Computed values

* tetragonal WRh6Sn [No. 123], (113) face: r2SCAN meta-GGA E_surf 2.21 J m⁻²
* hexagonal LaPdIn [No. 189]: r2SCAN+rVV10 magnetization M 0.00 Bohr magnetons per atom
* CdAlSbTe [R3m]: at 0 K, r2SCAN max. clamped EO coefficient r_ij 4.07 pm/V, highest ratio of constant-strain n³r to relative permittivity along the field 9.75 pm/V, constant-strain EO figure of merit n³r in the most favorable direction 112.6 pm/V
* monoclinic Er5Ir2O12 [No. 12]: r2SCAN meta-GGA rigidity modulus 73 GPa, Young's modulus 193 GPa
* tetragonal Sc2MgGa2 [No. 127]: r2SCAN meta-GGA rigidity modulus 50 GPa, Young's modulus 123 GPa
* orthorhombic GeAsSe [No. 52]: r2SCAN, of the electrons alone, at long wavelengths optical birefringence 0.398, refractive index (RI) 2.951
* Ga2Si2O7 [P21/c]: Boltzmann equation in r2SCAN coherence fraction κ_C/(κ_P + κ_C) at 300 K from r2SCAN BTE calculations 3.67 %, κ_L anisotropy (max/min) at 300 K from the r²SCAN phonon BTE 1.33, minimum over directions of the lattice thermal conductivity κ_l at 300 K from r2SCAN Boltzmann transport 8.67 W m-1 K-1, mean fractional phonon linewidth ⟨Γ/ω⟩ at T = 300 K from r²SCAN 1.5 %, mean phonon thermal conductivity at 300 K calculated with the r2SCAN functional 10.22 W m-1 K-1
* rhombohedral magnesium zirconium trioxide (MgZrO3) [No. 161], temperature: 300: Boltzmann equation in the hybrid HSE06 HSE06-BTE ⟨κ_l⟩ at 300 K 10.30 W m-1 K-1, LTC in the most thermally resistive direction at 300 K from the phonon Boltzmann equation at the HSE06 level 9.89 W m-1 K-1, ratio of largest to smallest principal lattice thermal conductivity at 300 K from the phonon Boltzmann equation at the HSE06 level 1.12, average fractional linewidth Γ/ω at T = 300 K from the HSE06 phonon BTE 1.57 %, coherence (tunnelling) conductivity normalised to total κ_L at 300 K (HSE06 + BTE) 3.72 %
* Zr4Cu3 [I4/mmm]: phonons alone in r2SCAN, at 300 K electron mean free path at 300 K 4.1 nm, phonon-limited electrical resistivity at 300 K 40.18 uOhm cm
* AgZn2GaSe4 [I-42m]: Boltzmann equation in r2SCAN+rVV10 coherence fraction κ_C/(κ_P + κ_C) at 300 K from r2SCAN BTE calculations 4.16 %, lattice thermal conductivity anisotropy κ_max/κ_min at 300 K (dispersion-corrected r2SCAN) 1.1, smallest principal value of the lattice thermal conductivity tensor at 300 K from r²SCAN with van der Waals interactions 2.86 W m-1 K-1, average frequency-normalised phonon broadening at 300 K from r2SCAN including dispersion interactions 2.3 %, BTE-calculated mean phonon thermal conductivity κ_ph at 300 K using the r²SCAN functional 3.05 W m-1 K-1
* monoclinic tristrontium magnesium disilicate (Sr3MgSi2O8) [No. 15]: HSE06 hybrid DFT theoretical band-gap energy 6.58 eV; vs lab value: Sr3MgSi2O8 (monoclinic P21/a, P21/c): band gap 5.96 eV (powder, diffuse reflectance spectroscopy)
* Rb2NiF6 [Fm-3m]: r2SCAN meta-GGA mass per unit volume 3.84 g/cm3, energy relative to competing phases -119 meV/atom, E_coh per atom 3.77 eV atom⁻¹
* tetragonal BiFeO4 [No. 109], temperature: 300, mass of: Bi, mass: 55.8: Boltzmann equation in r2SCAN+U, with Bi's mass set to 55.8 (remark: without scattering by spins) r2SCAN+U Boltzmann-transport lattice thermal conductivity κ_lat at 300 K, averaged over x, y and z, with the mass of one element artificially changed 13.67 W m-1 K-1, maximum directional κ_lat at T = 300 K from the phonon BTE with r²SCAN+U force constants and an artificial mass for one element 16.41 W m-1 K-1, lowest directional κ_L at 300 K (r2SCAN+U, phonon BTE, one element's mass altered) 12.29 W m-1 K-1, κ_L,max/κ_L,min at 300 K with the mass of one element modified (r²SCAN+U, BTE) 1.33, isotopically pure κ_lat at 300 K (orientational average, phonon BTE, r²SCAN+U, mass substitution on one element) 13.70 W m-1 K-1, κ_lat(300 K) along the a axis from the BTE with r2SCAN+U force constants and mass substitution on one element 12.29 W m-1 K-1
* trigonal CaNi2F6 [No. 162], (10-11) face: r2SCAN+U E_surf 0.66 J m⁻²
* orthorhombic Sr2Ge [Pnma]: r2SCAN+rVV10 rigidity modulus 19 GPa, Young's modulus 47 GPa
* cubic In3GaSb4 [No. 215]: r2SCAN with spin-orbit coupling signed inversion gap at the r2SCAN level (positive if normal, negative if inverted) -0.10 eV
* cubic MoAl12 [No. 204]: r2SCAN meta-GGA magnetization M 0.00 Bohr magnetons per atom
* monoclinic NaAg2GaF6 [No. 14]: r2SCAN0 V/N 12.8 Å³/atom
* cubic Cu2HfIn [No. 225]: r2SCAN meta-GGA V/N 15.9 Å³/atom
* tetragonal KNaLaTaO5 [No. 129]: r2SCAN+rVV10 magnetization M 0.00 Bohr magnetons per atom
* CaAl2O4 [P21/c]: r2SCAN, harmonic lowest Γ-point optical phonon frequency (r2SCAN, negative if imaginary) 75 1/cm, highest Γ-point phonon frequency without LO-TO splitting (r2SCAN) 893 1/cm, lowest cell-doubling phonon frequency (r2SCAN, negative if imaginary) 56 1/cm, phonon ω_min (r2SCAN, negative if imaginary, else 0) 0 1/cm, highest r2SCAN phonon frequency 934 1/cm, first moment of the normalized r2SCAN phonon density of states 440 1/cm
* orthorhombic lead pyroantimonate [No. 46]: HSE06 hybrid DFT phonon thermal conductivity in the direction of highest conductivity at 300 K from HSE06 Boltzmann transport calculations 1.94 W m-1 K-1
* orthorhombic SrAg2 [No. 74]: revTPSS magnetization M 0.00 Bohr magnetons per atom
* matlockite-type neodymium oxide chloride: r2SCAN meta-GGA (remark: 4f moments left out) magnetization M 0.00 Bohr magnetons per atom
* tetragonal TlIn4 [No. 87]: r2SCAN+rVV10 current spin polarization P (majority minus minority) 0.00 %, root-mean-square band velocity at E_F 13.98 10⁵ m/s, minimum plasma frequency over all directions 8.80 eV, ρλ figure of merit 9.3 10⁻¹⁶ Ω m², ρ_0λ along the optimal transport axis 9.1 10⁻¹⁶ Ω m², resistivity–mean free path product along the least favorable axis 9.4 10⁻¹⁶ Ω m²
* Cu2MgSnTe4 [I-42m], temperature: 600, carriers: holes, doping: 19: phonons at Γ and the response to a field (r2SCAN+rVV10) relative permittivity ε_r (static, AMSET input) 13.5, effective POP energy 24 meV
* Tl2CdSnS4 [I-42m]: HSE06 hybrid DFT smallest vertical energy difference, up to 5 eV, between the electron band and the next band near the conduction band edge in HSE06 1.71 eV
* orthorhombic trinickel boride (Ni3B) [No. 62]: r2SCAN meta-GGA E_f -0.24 eV atom⁻¹; vs lab value: formation enthalpy -88.9 kJ/mol (orthorhombic, 298 K)
* PbSi3 [P-4m2]: r2SCAN+rVV10 (remark: only rough, in a semimetal) second-highest principal plasma energy divided by the highest 0.94
* monoclinic Ba2CrO4 [No. 14]: r2SCAN+U E_f -2.77 eV atom⁻¹
* monoclinic Ba2V2Te2O11 [No. 11]: r2SCAN+U Γ_4ph/Γ_total of heat-carrying phonons at 300 K (r2SCAN+U, BTE) 21.0 %
* hexagonal Sc3AlN2 [No. 194]: DFT (PBEsol) E_f -1.52 eV atom⁻¹